{"formula": "Na4RaP2", "sg": "R-3m", "xc": "r2SCAN", "enthalpy of formation [eV atom⁻¹]": -0.63}
{"formula": "ordered AlAs₀.₈Sb₀.₂", "sg": "I4̄m2, no. 119", "case": "uniaxial strain ε = -1% along [001]", "xc": "PET-OMat-S+D3(BJ) (machine-learned potential)", "ΔE vs. the undeformed cell [meV/atom]": 0.490, "applied uniaxial stress (σ > 0 for tension) [GPa]": -0.640}
{"formula": "Ti₅MoCo₄", "sg": "P4/mmm, no. 123", "case": "(110)-plane biaxial strain: +1.5%", "xc": "EAM (force field)", "remark": "without LO-TO splitting", "highest phonon wavenumber at q = 0 (without LO–TO splitting) [cm⁻¹]": 272}
{"formula": "gamma-gallium selenide", "case": "uniaxial strain ε = +0.8% along [112̄0]", "experiment": "unstrained GaSe (R3m): band gap = 2.0 eV", "xc": "HSE06+D3", "calculated E_gap [eV]": 1.82}
{"formula": "CaZrIr₂", "sg": "P4/mmm, no. 123", "case": "(001)-plane biaxial strain: -4.5%", "xc": "MACE-MPA-0 (machine-learned potential)", "volume per atom [A^3/atom]": 18.6}
{"formula": "B₄P₂AsSb", "sg": "R3m, no. 160", "xc": "r2SCAN", "ρ [g cm⁻³]": 4.567, "average nearest-neighbor distance [Å]": 2.010, "unit-cell parameter a [Å]": 3.382, "unit cell dimension c [Å]": 33.23, "mean distance between the boron site and the 4 closest atoms [Å]": 2.075}
{"formula": "AgPbBr₃", "sg": "P1, no. 1", "xc": "PBEsol", "ρ [g cm⁻³]": 5.188, "average nearest-neighbor distance [Å]": 2.757, "mean separation ⟨d⟩ between lead and its 6 closest neighbors [Å]": 3.018}
{"formula": "LiInRuH₆", "sg": "P312, no. 149", "xc": "r²SCAN+D3(BJ)-ATM", "calculated E_gap [eV]": 2.24}
{"formula": "CrSbF₆", "sg": "R3̄, no. 148", "xc": "PBEsol", "remark": "doubtful: two programs disagree under PBEsol", "volume per atom [A^3/atom]": 15.1}
{"formula": "rutile VO2", "sg": "P42/mnm", "experiment": "volume = 9.77 Å³/atom (diffraction)", "xc": "SCAN+rVV10", "volume per atom [A^3/atom]": 9.7}
{"formula": "Zr₄C₅", "sg": "I4/m, no. 87", "xc": "MACE-MPA-0 (machine-learned potential)", "single-crystal elastic constant C44 [GPa]": 94.18, "ν_VRH": 0.270, "polycrystalline longitudinal elastic wave velocity v_l [km s⁻¹]": 7.479, "transverse elastic wave velocity in the polycrystal [km s⁻¹]": 4.197, "θ_D from the mean sound velocity [K]": 566.3}
{"formula": "TiRh₂", "sg": "P6₃/mmc, no. 194", "xc": "r²SCAN+rVV10", "enthalpy of formation [eV atom⁻¹]": -0.74}